Calculated properties

compound  symmetry  case  functional  result  experiment
cubic TiF2  Fm-3m  -  r2SCAN meta-GGA  E_form -3.2 eV atom⁻¹  -
Ca3Cu3ZnGa  Cmc21  -  r2SCAN meta-GGA  net magnetization 0.0 μB per atom  -
zinc-blende Ge0.5Si0.5  F-43m  -  r2SCAN meta-GGA  crystal density 3.92 g/cm^3; E_hull (compound itself excluded from the hull) 13 meV per atom; energy of cohesion 4.26 eV atom⁻¹  -
β-MnO2  P42/mnm  -  r2SCAN+U  maximum local moment m_max 2.52 Bohr magnetons; saturation magnetic polarisation Js 0.00 T; energy of the lowest non-ferromagnetic order relative to the ferromagnetic state -31 meV per magnetic atom  ordered moment = 2.34 μB (rutile, for Mn, neutron scattering)
Ca2Pt3Si5  Ibam  -  r2SCAN meta-GGA  net magnetization 0.0 μB per atom  -
tetragonal K3FeO2  P42/mnm  -  r2SCAN meta-GGA  calculated energy band gap 1.9 eV  -
alpha-SnSe  Pnma  -  HSE06 hybrid DFT  calculated minimum vertical gap between the valence and conduction bands 0.93 eV  smallest direct gap = 1.05 eV (orthorhombic layered Pmcn, 300 K, polarised white-light reflection/transmission)
K2SiN2  Ibam  -  HSE06 hybrid DFT  calculated minimum vertical gap between the valence and conduction bands 3.35 eV; crystal density 2.67 g/cm^3  -
tetragonal ordered Mg0.5Zn0.5Te  P-4m2  -  HSEsol  calculated minimum vertical gap between the valence and conduction bands 2.58 eV; crystal density 4.71 g/cm^3; E_hull (compound itself excluded from the hull) 13 meV per atom  -
monoclinic KNaCoO3  C2/c  -  r2SCAN+U  crystal density 3.52 g/cm^3  -
monoclinic IO2  P21/c  -  diffusion Monte Carlo on cohesion (with LDA's fixed nodes)  E_coh (DMC) 2.26 eV atom⁻¹  -
rhombohedral KLi2Sb  R-3m  -  r2SCAN meta-GGA  crystal density 2.60 g/cm^3; E_hull (compound itself excluded from the hull) 7 meV per atom; energy of cohesion 2.33 eV atom⁻¹  -
orthorhombic CaGa  Cmcm  -  r2SCAN meta-GGA  volume 26 A^3/atom  -
triclinic Ag3Ti2F14  P1  -  r2SCAN+U  crystal density 3.12 g/cm^3; E_hull (compound itself excluded from the hull) 44 meV per atom  -
monoclinic MnWCl7  C2/m  -  r2SCAN+rVV10  E_form -1.3 eV atom⁻¹  -
triclinic Hg3Al2Cl8  P-1  -  r2SCAN+D4  magnitude of the lattice energy 224.6 kJ mol⁻¹  -
tetragonal Rb2ZnMn2S4  P42/nnm  -  r2SCAN meta-GGA  net magnetization 0.0 μB per atom  -
alpha-AuSe  -  -  r2SCAN+rVV10  volume 23 A^3/atom  volume = 23.11 Å³/atom (diffraction)
Pd3AgCd4  P4/mmm  no spin  r2SCAN meta-GGA  G-modulus 32 GPa; modulus of elasticity in tension 87 GPa  -
rhombohedral HfZnPN  R-3m  -  r2SCAN meta-GGA  calculated minimum vertical gap between the valence and conduction bands 1.38 eV  -
orthorhombic SrMgAu  Pnma  -  DFT (PBE)  volume 27 A^3/atom  -
tetragonal CaMn4Al8  I4/mmm  -  r2SCAN meta-GGA  crystal density 3.81 g/cm^3; E_hull (compound itself excluded from the hull) 16 meV per atom; energy of cohesion 3.66 eV atom⁻¹; Fermi-level density of states 0.44 per eV per atom  -
monoclinic NaCoF4  P21/c  -  a study of an altermagnet's splitting in HSE06 (with r2SCAN+U's k-mesh correction)  HSE06 mean altermagnetic band splitting 0.018 eV  -
TlAgF2  C2/c  -  r2SCAN+rVV10  E_form -1.5 eV atom⁻¹  -
hexagonal InSb  P63/mmc  -  r2SCAN meta-GGA  net magnetization 0.0 μB per atom  -
WOs3  Pnma  -  DFT (PBE)  E_form 0.0 eV atom⁻¹  -
orthorhombic LiCoN  Pnma  -  r2SCAN meta-GGA  E_form -0.1 eV atom⁻¹  -
orthorhombic Cs2PdBr3Cl  Amm2  compare: mixture  DFT (PBEsol)  volume V from the PBE functional revised for solids (PBEsol) 39.41 A^3/atom; energy of formation ΔEf (GGA-PBEsol) -1.275 eV atom⁻¹  -
Cs2PdSe4  C2/m  start: r²SCAN  GW (G0W0 from r2SCAN)  calculated energy band gap 1.6 eV  -
tetragonal Pd4S  P-421c  -  r2SCAN meta-GGA  E_form -0.2 eV atom⁻¹  formation enthalpy = -16.5 kcal/mol (298 K)
monoclinic K10O(O2)4  C2/m  -  DFT (PBE)  calculated minimum vertical gap between the valence and conduction bands 2.21 eV  -
rhombohedral CaSc2Te4  R-3m  -  DFT (PBE)  E_form -1.3 eV atom⁻¹  -